Computed values

We ran r2SCAN on Y<sub>3</sub>Pd<sub>4</sub>Si<sub>4</sub> (Immm, no. 71) and found that its formation energy from the elements is -0.98 eV per atom.

We ran r2SCAN+rVV10 on SrAcS<sub>2</sub>F (P4/nmm, no. 129) and found that its average volume per atom is 23.4 Å^3/atom.

When Ba<sub>2</sub>MgCl<sub>6</sub> (Fm-3m, no. 225) is calculated with r2SCAN0, the formation energy from the elements is -2.68 eV per atom.

We ran r2SCAN+rVV10 on Hf<sub>3</sub>N<sub>3</sub>SeCl (R-3m, no. 166) and found that its net magnetic moment μ is 0.00 μ_B/atom.

We ran r2SCAN+rVV10 on NaCrP<sub>2</sub>S<sub>6</sub> (C2/c, no. 15) and found that its maximum local moment m<sub>max</sub> is 2.70 Bohr magnetons, its magnetization is 0.00 T and its energy change from FM to the most stable non-FM ordering is -33 meV per magnetic atom.

When ordered In<sub>0.5</sub>Ga<sub>0.5</sub>S (P2/m, no. 10) is calculated with r2SCAN, the average volume per atom is 24.5 Å^3/atom.

When Sr4Cu5 (P2/m) (no spin) is calculated with r2SCAN, the crystal density is 4.40 g/cc, the crystal binding energy relative to isolated atoms is 2.97 eV per atom and the electronic density of states at the Fermi level N(E<sub>F</sub>) is 0.504 per eV per atom.

When TaRhSn (P-62m, no. 189) is calculated with r2SCAN+rVV10, the net magnetic moment μ is 0.00 μ_B/atom.

When KVCl<sub>3</sub> (P6<sub>3</sub>/mmc, no. 194) is calculated with r2SCAN+U, the crystal density is 2.58 g/cc and the E<sub>hull</sub> (compound itself excluded from the hull) is -7 meV atom⁻¹.

Measurements on Sr2MnGaO5 (Ima2) find an ordered moment of 3.16 μB (for Mn, neutron powder diffraction). When Sr<sub>2</sub>MnGaO<sub>5</sub> (P4/mmm, no. 123) is calculated with r2SCAN+U, the maximum local moment m<sub>max</sub> is 3.10 Bohr magnetons, the magnetization is 0.00 T and the energy change from FM to the most stable non-FM ordering is -55 meV per magnetic atom.

When Ba<sub>4</sub>Mg<sub>2</sub>Fe<sub>2</sub>O<sub>11</sub> (Amm2, no. 38) is calculated with r2SCAN, the net magnetic moment μ is 0.00 μ_B/atom.

When La(CN2)Cl (P21/m) is calculated with r2SCAN, the crystal density is 4.43 g/cc, the E<sub>hull</sub> (compound itself excluded from the hull) is -48 meV atom⁻¹ and the crystal binding energy relative to isolated atoms is 5.95 eV per atom.

When Co2VAl (Fm-3m) is calculated with PBE, the formation energy from the elements is -0.42 eV per atom.

We ran HSE06 on bismuth sulfoiodide (Pnma, no. 62) and found that its computed smallest direct band-gap energy E<sub>g</sub>,dir is 2.61 eV.

We ran r2SCAN on Mn<sub>3</sub>Fe<sub>3</sub>O<sub>8</sub> (R-3m, no. 166) and found that its computed band-gap energy is 0.00 eV.

When KPbIO<sub>6</sub> (P312, no. 149) is calculated with HSE06, the computed smallest direct band-gap energy E<sub>g</sub>,dir is 3.17 eV.